DFT results

SnGeSeTe [R3m], +1% biaxial strain in the (11-20) plane, other dimensions held
functional: LDA
remark: doubtful
electron effective mass: 0.37 m_e

SnPS3 [P21/c], +1.5% biaxial strain in the (001) plane
functional: PBE
elastic strain energy: 0.898 meV/atom
direction-averaged in-plane stress σip (positive for tension): 0.416 GPa

CuIn4 [I4/mmm]
functional: PET-OMat-S (machine-learned potential)
remark: doubtful: it relaxed to a cell whose proportions differ from the given one's by over 8%
mean atomic volume: 23 Å^3/atom

Cr2N [P-31m], in the unit cell of Ta2N
functional: r2SCAN
near-Fermi-level density of states (DOS, window half-width ≈ 0.2 eV): 0.967 states/eV per atom
spin polarization P close to the Fermi level: 43.84 %
max. atomic spin moment ms: 2.075 μB

GeMg3O4 [C2/m]
functional: rev-vdW-DF2
electron effective mass: 0.84 m_e

N4Nb3Ti [P-6m2], (0001) plane strained biaxially by -1%
functional: PET-MAD-S 1.6 (machine-learned potential)
elastic strain energy: 3.852 meV/atom
direction-averaged in-plane stress σip (positive for tension): -5.980 GPa

In2Sb2AlP5 [Cm], on the lattice of In2Ga2AlP5
functional: PBE
near-Fermi-level density of states (DOS, window half-width ≈ 0.2 eV): 0.099 states/eV per atom

AuGaIN [R3m]
functional: r2SCAN
near-Fermi-level density of states (DOS, window half-width ≈ 0.2 eV): 0.293 states/eV per atom

CGe3 [P3m1]
functional: GFN1-xTB (tight binding)
mean atomic volume: 18 Å^3/atom

ordered Sn0.5Ge0.5O [P4/nmm], (001) plane strained biaxially by +1.5%
functional: r²SCAN+rVV10
calculated direct band gap: 2.177 eV

CoNi3Si8 [I4/mmm]
functional: LDA
total energy with respect to the P4/mmm-ordered phase: -5.003 meV/atom

MnRu3 [P4/mmm]
functional: PBE
remark: doubtful
near-Fermi-level density of states (DOS, window half-width ≈ 0.2 eV): 1.318 states/eV per atom
average Fermi velocity: 4.274 10⁵ m/s

ordered W0.25Mo0.75Se0.5Te1.5 [P3m1], ε_[1-100] = +3%, uniaxial
functional: HSE06@PBE
remark: doubtful: the step to a band edge, which was taken from another method's bands, may not hold here
calculated band gap Eg: 1.0 eV

ordered Ge0.75Si0.25 [P-4m2], ε_[100] = +1.5%, uniaxial
functional: PBE
elastic strain energy: 2.020 meV/atom
σ_uniaxial (tensile > 0): 1.838 GPa

Mg4PbSi [R3m], in the unit cell of In4PbSi
functional: PBEsol
average distance from each atom to its closest neighbor: 2.836 Å
d_avg (Mg site to first-shell neighbours): 3.083 Å

AlB2-type HfB2 [P6/mmm], at 8 GPa
functional: MS2
calculated band gap Eg: 0.0 eV
experiment: HfB2 (P6/mmm) at ambient pressure: band gap = 0 eV (a metal, no gap)

O5TaV [Pm]
functional: PET-OMAD-S (machine-learned potential)
mean atomic volume: 12 Å^3/atom
experiment: O5TaV (Pnma): volume = 16.19 Å³/atom (diffraction)

K6NbPSe8 [R3]
functional: PBE
hole effective mass (harmonic mean over directions): 1.331 m_e

Se2Zr [Pca21]
functional: PBE+D3(BJ)
lattice parameter a: 6.690 Å
cell parameter along the b axis: 6.340 Å
c: 6.384 Å
D_calc: 6.112 g/cm³
average distance from each atom to its closest neighbor: 2.640 Å
shortest Zr nearest-neighbor distance: 2.588 Å
experiment: Se2Zr (hexagonal, P-3m1): density = 5.48 g/cm³

ordered SrHf0.5Zr0.5O3 [Fm-3m]
functional: r2SCAN
mean atomic volume: 14 Å^3/atom

ordered ReS0.5Se1.5, free-standing 2D crystal
functional: r2SCAN
remark: doubtful
work function φ: 4.3 eV

MnReSb2Yb [P3m1], ε_[0001] = -1.5%, uniaxial
functional: SCAN
remark: 4f levels left out
calculated band gap Eg: 0.0 eV

C8Cs [Fddd]
functional: RPBE
remark: doubtful
near-Fermi-level density of states (DOS, window half-width ≈ 0.4 eV): 0.184 states/eV per atom

Si2Sn [Imm2]
functional: HSE06
calculated band gap Eg: 0.8 eV